DFT results

GdAuSn in F-43m, constrained to the ScAuSn lattice; DFT (PBEsol); net magnetization: 2.33 μ_B/atom
Gd3In2As4 in Pnnm; PBE+U; net magnetization: 0.00 μ_B/atom
Sc2CoZrO6 in Fm-3m; DFT (PBE); net magnetization: 0.05 μ_B/atom
Ti2Mo2Co5Ni in P4/mmm; DFT (PBE); net magnetization: 0.62 μ_B/atom
La2NiTiO6 in P4/mmm; AM05 (remark: doubtful); net magnetization: 0.01 μ_B/atom
TaCrN2 in P-3m1, constrained to the TaMoN2 lattice; DFT (r2SCAN); net magnetization: 0.72 μ_B/atom
YTiO3 in R-3c; DFT (PBEsol); net magnetization: 0.19 μ_B/atom [experiment: YTiO3 (phase not stated): saturation moment per atom 0.168 μB (single crystal, 4.2 K)]
CuMnS2 in R-3m; DFT (PBEsol); net magnetization: 0.00 μ_B/atom
corundum V2O3 in R-3c, at 2 GPa; BLYP; net magnetization: 0.45 μ_B/atom
SrCoB3O7 in Cmme; PBE+U; net magnetization: 0.00 μ_B/atom
CoRu2Ni in Cm; optB88-vdW; net magnetization: 0.32 μ_B/atom
CoPd in R-3m, constrained to the CoCu lattice; DFT (PBE); net magnetization: 1.02 μ_B/atom [experiment: unstrained CoPd (alloy, Fm-3m): saturation moment per atom 1.165 μB (magnetic induction)]